First-principles data

compound, space group, system, theory, remark, result, experiment
rock-salt titanium(III) nitride, Fm-3m, -, DFT-r2SCAN, -, volume per atom 9 Å³/atom, volume = 9.51 Å³/atom (diffraction)
Ti2PtNiSi2, Pmc21, "(010) surface, 7.2 Å film", DFT-PBE, -, surface energy γ 2.4 J/m², -
Li2TaSbO6, R-3, -, MACE-MPA-0+D3(BJ) (machine-learned potential), -, volume per atom 11 Å³/atom, -
Li2TaNbS6, Pmc21, "W substituting for Ta, 1 in 4", DFT-r2SCAN, doubtful, total spin magnetic moment of the cell 0.154 μB; largest on-site spin moment 0.091 μB, -